Simulation summary

r2SCAN+rVV10 gives rock-salt ThC [Fm-3m] a volume of 19 Å³/atom.

DFT-HSE06 gives GaBN2 [#166] a volume of 10 Å³/atom.

DFT-r2SCAN predicts that CuThNSe [#129] has a volume of 18 Å³/atom.

DFT-PBEsol predicts that Hf3H2S2 [#166] has a volume of 13 Å³/atom.

DFT (LDA) gives Li3In [#123] a volume of 17 Å³/atom.

DFT-r2SCAN predicts that CaPtSi3 [#107] has a volume of 18 Å³/atom.

r2SCAN+rVV10 predicts that cryolite (Na3AlF6) has a volume of 11 Å³/atom. As measured, it has a volume of 11.74 Å³/atom (diffraction).

DFT-r2SCAN predicts that SrMgCd [P-62m] has a volume of 30 Å³/atom.

r2SCAN+rVV10 predicts that Sillén-type BaBiO2Br [Cmcm] has a volume of 23 Å³/atom.

r2SCAN+rVV10 gives La3SnC [#221] a volume of 28 Å³/atom.

DFT-r2SCAN gives V6TcSi [#200] a volume of 13 Å³/atom.

DFT-r2SCAN gives B2 ZrRu [#221] a volume of 17 Å³/atom. Experiment gives ZrRu (Pm-3m) a volume of 17.21 Å³/atom (diffraction).

DFT-r2SCAN gives Ca2Pt2Ge [C2/c] a volume of 21 Å³/atom.

r2SCAN+rVV10 gives montroydite (HgO) [Pnma] a volume of 16 Å³/atom. Measurements on HgO (Pnma) find a volume of 16.07 Å³/atom (diffraction).

r2SCAN+rVV10 predicts that NaSc(CN2)2 [#10] has a volume of 12 Å³/atom.

DFT-r2SCAN gives RbGaSe2 [#15] a volume of 32 Å³/atom.

DFT-r2SCAN predicts that Sc2PdPt [#38] has a volume of 19 Å³/atom.

r2SCAN+rVV10 gives B2 BaTe a volume of 37 Å³/atom. In experiments on BaTe (Fm-3m), the volume is 42.62 Å³/atom (diffraction).

DFT-r2SCAN gives KBi2O2F3 [#139] a volume of 16 Å³/atom.

DFT-r2SCAN predicts that CaLaAlO4 [I4mm] has a volume of 12 Å³/atom.

DFT-r2SCAN predicts that Sc3O3(BO3) [#176] has a volume of 12 Å³/atom.

HSE06+D3 gives WTe2 [#194] a volume of 23 Å³/atom.

DFT-r2SCAN gives K4MgGa5 [#44] a volume of 29 Å³/atom.

r2SCAN+rVV10 predicts that K2MnCl6 [#225] has a volume of 24 Å³/atom. Measurements on it find a volume of 24.92 Å³/atom (diffraction).

DFT-r2SCAN gives Ag3AuS2 [#214] a volume of 19 Å³/atom. When Ag3AuS2 (P4132) is measured, the volume is 19.13 Å³/atom (diffraction).

DFT-r2SCAN gives Y2P4O13 [#20] a volume of 14 Å³/atom. Experimentally, it has a volume of 13.56 Å³/atom (diffraction).

r2SCAN+rVV10 gives CrSBr [#131] a volume of 21 Å³/atom.

DFT-r2SCAN gives CaPtSi [Pnma] a volume of 19 Å³/atom.

DFT-r2SCAN gives AgCu2PSe4 [#31] a volume of 22 Å³/atom.

DFT-PBE predicts that LaPtBC [P4/nmm] has a volume of 15 Å³/atom.

DFT-r2SCAN predicts that Au3VTe4 [#215] has a volume of 31 Å³/atom.

r2SCAN+rVV10 gives Lu2Al [#62] a volume of 24 Å³/atom.